Calculated properties

Compound & Symmetry & System & Functional & Remark & Result & measured \\
\hline
ordered Hf0.25Zr0.75O2 & P2, no. 3 & - & SCAN & - & calculated lowest direct band-gap energy E_dir 4.915 eV & - \\
Cs2Ga2SO3 & R-3m, no. 166 & - & SevenNet-0 (machine-learned potential) & - & V/N 23 Å^3/atom & - \\
alpha-cristobalite SiO2 & - & -1.2% biaxial strain in the (001) plane & PET-MAD-S 1.6+D3(BJ) (machine-learned potential) & - & V/N 13 Å^3/atom & unstrained SiO2 (P41212): volume 14.27 Å³/atom (diffraction) \\
Hf5N5O2 & C2/m & +1.6% biaxial strain in the (001) plane & GGA-PBE & - & calculated band gap 0.0 eV & - \\
Ni6BSi2 & P-62m, no. 189 & - & SevenNet-l3i5 (machine-learned potential) & - & V/N 10 Å^3/atom & volume 10.38 Å³/atom (diffraction) \\
HfPtSe4 & P2/m & +2% biaxial strain in the (100) plane & PET-OMAD-S+D3(BJ) (machine-learned potential) & - & V/N 21 Å^3/atom & - \\
ZrTi2NiSi4 & Pmm2, no. 25 & - & GGA-PBEsol & - & DOS within ~0.2 eV of EF 0.664 states/eV per atom & - \\
Mg2TlInH6 & P4/mmm, no. 123 & +2.4% biaxial strain in the (100) plane & PET-OMat-S (machine-learned potential) & - & V/N 13 Å^3/atom & - \\
TiO2 & Pnma, no. 62 & - & GGA-PBEsol & without LO-TO splitting & maximum zone-center phonon frequency (no LO-TO splitting) 1004 cm-1 & TiO2 (rutile, P42/mnm): highest zone-centre phonon 826 cm⁻¹ (Raman) \\
ScBi2FeO6 & R3, no. 146 & -1.5% uniaxial strain along [0001] & PET-OMat-S (machine-learned potential) & not the ground state & V/N 13 Å^3/atom & - \\
Cd3Bi2S2Cl8 & C2/m, no. 12 & - & HSE06@PBE & - & calculated band gap 3.7 eV & - \\
ZnHgSeTe & Pmm2, no. 25 & - & GGA-PBE & - & first-shell Se bond distance (max.) 2.726 Å & - \\